First-principles data

Q: What does GW (G0W0@HSE06) give for rhombohedral AlGa2N5Sc2 (space group R3m) (at a pressure of 9 GPa)?
A: The calculated band gap is 1.95 eV.

Q: What does hybrid DFT (HSE06) give for HfZrW4 (space group F-43m)?
A: The calculated band gap is 0.00 eV.

Q: What does DFT (LDA) give for monoclinic CrFe3V4 (space group C2)?
A: The calculated band gap is 0.00 eV.

Q: What does AM05 give for tetragonal Co5MnNi2 (space group I4/mmm)?
A: The calculated band gap is 0.00 eV.

Q: What does Hartree-Fock give for orthorhombic AgCNO (space group Cmcm)?
A: The calculated band gap is 11.14 eV.
Measurements on AgCNO (Cmcm) find an optical gap of 4.0 eV (optical).

Q: What does PBE0 give for monoclinic Al2SSe2 (space group Cc)?
A: The calculated band gap is 4.39 eV.

Task: estimate the HISS result for palmierite-type Ba3Nb2O8 (space group R-3m) (-0.8% biaxial strain in the (0001) plane).
Answer: calculated band gap 6.93 eV

Task: estimate the LAK result for tetragonal CaSn4 (space group I4/mmm).
Answer: calculated band gap 0.00 eV

Task: estimate the LC-ωPBE result for hexagonal CdRbSb (space group P63/mmc).
Answer: calculated band gap 4.97 eV

Q: What does DFT-PBEsol give for monoclinic Al3As3Ga2Sb2 (space group Cm) (+1% biaxial strain in (001), no Poisson relaxation)?
A: The calculated band gap is 0.81 eV.

Q: What does optB88-vdW give for tetragonal CdMnV (space group I4mm)?
A: The calculated band gap is 0.00 eV.

Task: estimate the revTPSS result for rhombohedral CdMg2O4Zn (space group R-3m) (at a pressure of 15 GPa).
Answer: calculated band gap 2.16 eV

Task: estimate the hybrid DFT (HSE06) result for ScTiN (space group P3m1) (on the lattice of ScZrN).
Answer: calculated band gap 0.00 eV

Q: What does HSE06+D3(BJ) give for trigonal CSe2TaV (space group P3m1) (+1.5% (11-20) biaxial strain)?
A: The calculated band gap is 0.00 eV.

Q: What does DD-r2SCANH give for tetragonal CaO8SrW2 (space group I-4)?
A: The calculated band gap is 7.29 eV.

Task: estimate the HSE06+D3(BJ) result for Hf2SSe2Te (space group P3m1) (-0.75% uniaxial strain along [11-20]).
Answer: calculated band gap 0.00 eV

Q: What does hybrid DFT (HSE06) give for orthorhombic O7TaY3 (space group Cmcm)?
A: The calculated band gap is 5.16 eV.

Task: estimate the hybrid DFT (HSE06) result for tetragonal BiCuOSe (space group P4/nmm) (+1.5% (001) biaxial strain).
Answer: calculated band gap 1.07 eV
When unstrained BiCuOSe (ZrSiCuAs type, P4/nmm) is measured, the band gap is 0.8 eV (indirect).

Q: What does HISS give for tetragonal GeSiTi2W2 (space group P4mm)?
A: The calculated band gap is 0.00 eV.

Task: estimate the DFT-PBEsol result for tetragonal GdVO4 (gadolinium vanadate) (space group P4/nbm) (uniaxially strained by -3% along [110]).
Answer: calculated band gap 2.02 eV

Task: estimate the sX-LDA result for wurtzite GaP (space group P63mc) (+1.5% biaxial strain in the (11-20) plane).
Answer: calculated band gap 1.63 eV
As measured, GaP (P63mc) has a band gap of 2.19 eV (nanostructure, film, 10 K, photoluminescence excitation).

Q: What does hybrid DFT (HSE06) give for hexagonal Mg3BN3 (magnesium boron nitride) (space group P63/m)?
A: The calculated band gap is 3.24 eV.

Task: estimate the GW (G0W0@PBE) result for rhombohedral MgGeN2 (magnesium germanium nitride) (space group R-3m) (uniaxially strained by +1% along [11-20]).
Answer: calculated band gap 3.55 eV
Experimentally, MgGeN2 (Pna21) has a band gap of 4.28 eV (film, optical transmittance).

Q: What does DD-RSH-CAM give for SrCd2O3 (space group Immm) (on the lattice of SrZn2O3)?
A: The calculated band gap is 2.47 eV.

Task: estimate the evGW@r2SCAN result for trigonal MgO6Zn5 (space group P3m1).
Answer: calculated band gap 3.71 eV

Task: estimate the r2SCAN+D3(BJ) result for Cu4ZrS4 (space group I-42m) (+1.6% biaxial strain in the (110) plane).
Answer: calculated band gap 1.92 eV

Task: estimate the HSE06+D3(BJ) result for monoclinic Hf2SSe5Sn (space group Cm).
Answer: calculated band gap 0.44 eV

Task: estimate the TASK result for CaIrSn (space group P4/nmm) (+3% biaxial strain in the (001) plane).
Answer: calculated band gap 0.00 eV

Q: What does hybrid DFT (HSE06) give for orthorhombic Al4As3Bi (space group Amm2)?
A: The calculated band gap is 0.87 eV.

Q: What does HISS+SOC give for WO3 (space group Pbcm) (+1.5% uniaxial strain along [100])?
A: The calculated band gap is 3.14 eV.
When unstrained WO3 (P21/c) is measured, the band gap is 2.6 eV (bulk).

Q: What does BLYP give for trigonal BGaNP (space group P3m1) (-3.6% (0001) biaxial strain)?
A: The calculated band gap is 0.50 eV.

Q: What does DFT-PBEsol give for trigonal BaBiNiO6 (space group P312)?
A: The calculated band gap is 0.00 eV.